Crystal	Symmetry	System	Functional	Remark	Result	experiment
monoclinic intermetallic Mn₅Ga₆ (110)	C2/m	-	r2SCAN	-	surface energy γ 1.3 J m-2	-
cubic Lu₃SnC (lutetium tin carbide)	Pm3̄m	-	r2SCAN+rVV10	-	bulk modulus B_0 99 GPa	-
InSbO4	Cmmm	-	HSE06	-	theoretical energy gap 2.5 eV	-
rhombohedral (CS₂)(S₁₂)	R3̄m	-	HSE06	-	theoretical energy gap 3.3 eV	-
spinel magnesium scandium selenide	Fd3̄m	-	HSE06	-	theoretical direct band gap 2.02 eV	optical gap = 2.3 eV (a weak edge, below a stronger one near 2.8 eV, at 295 K, from a Tauc plot of absorption, on a powder)
orthorhombic V₂ReC (vanadium rhenium carbide)	Cmcm	-	r2SCAN	-	total magnetic moment per atom 0.0 Bohr magnetons per atom	-
rhombohedral Y₂MgTe₄ (yttrium magnesium telluride)	R3̄m	-	r2SCAN+rVV10	-	bulk modulus B_0 30 GPa	-
CeZrIn6	P4/mmm	(100) surface	r2SCAN+rVV10	-	surface energy γ 1.1 J m-2	-
cubic intermetallic KPd₂	Fd3̄m	-	r2SCAN	-	ρ_calc 7.00 g/cm3; signed distance to the hull of all other phases (positive above) -49 meV atom⁻¹; cohesive energy E_c 3.07 eV atom⁻¹; D(E_F) 0.60 per eV per atom	-
tetragonal ZnBeGe₂N₄	I4̄	-	HSE06 with spin-orbit coupling where it matters, averaged at 300 K, over all directions	-	avg. m_h* at the HSE06 level 0.86 m₀	-
tetragonal MgHfN₂ (magnesium hafnium nitride)	I4₁/amd	-	HSE06	-	HSE06 minimum same-k energy spacing from the lowest conduction band to the next near the conduction band minimum (up to 5 eV) 2.28 eV	-
tetragonal MgNi₄As₂ (magnesium nickel arsenide)	P4₂/mnm	-	r2SCAN	-	shear elastic modulus 43 GPa; Young's modulus 119 GPa	-
monoclinic LaSc₃Te₆ (lanthanum scandium telluride)	P2₁/m	-	r2SCAN+rVV10	-	bulk modulus B_0 54 GPa	-
monoclinic Ca₂TiWO₆ (calcium titanium tungsten oxide)	P2₁/c	-	r2SCANh	-	theoretical energy gap 0.6 eV	-
orthorhombic Hf₃Ga₂Sb (hafnium gallium antimonide)	Pbcm	(100) face	r2SCAN	-	H adsorption energy (r2SCAN) -0.96 eV; E_ads of CO (r2SCAN) -2.33 eV; r²SCAN adsorption energy difference ΔE_H − ΔE_CO 1.37 eV	-
cubic ZrRhAs (zirconium rhodium arsenide)	F4̄3m	-	r2SCAN	-	r2SCAN electronic dielectric constant 15.40	-
trigonal CsSnSbTe₃	P3m1	-	r2SCAN+rVV10	-	shear elastic modulus 19 GPa; Young's modulus 48 GPa	-
scandium orthoaluminate perovskite	Pnma	-	r2SCAN+rVV10	-	ρ_calc 4.32 g/cm3; signed distance to the hull of all other phases (positive above) 4 meV atom⁻¹; cohesive energy E_c 6.94 eV atom⁻¹	density = 4.28 g/cm³ (perovskite)
monoclinic Ca₈Mg₈(NO₄)(AsO₄)₇F₈	C2	-	r2SCAN	-	total magnetic moment per atom 0.0 Bohr magnetons per atom	-
trigonal La₁₂Ag₃InGe₄S₂₈ (011̄1)	P3	-	r2SCAN	-	surface energy γ 0.5 J m-2	-
rhombohedral barium hypomanganate (0001)	R3̄m	-	the study of adsorption in HSE06+D4 (starting from r2SCAN's structures)	-	energy change on hydrogen adsorption using the HSE06 hybrid functional with Grimme's D4 dispersion -0.62 eV	-
K5AuCl4	C2/m	-	HSE06	-	theoretical direct band gap 3.97 eV; theoretical band gap with SOC 3.87 eV	-
orthorhombic In₅P₃Te₃ (100)	Pmm2	-	r2SCAN	on the In2PTe2 side of (100), next to In and Te	activation barrier E_a for dissociative adsorption of H₂(g) calculated with the r2SCAN functional 0.549 eV; r2SCAN activation energy for dissociation of adsorbed H₂ 0.62 eV; E_TS for H₂ dissociation in r2SCAN 0.55 eV; dissociative chemisorption energy of H₂ with fragments on neighbouring sites at the r²SCAN level 0.28 eV	-
rhombohedral intermetallic YScIr₃Al	R3m	-	r2SCAN	-	ΔH_f -1.0 eV atom⁻¹	-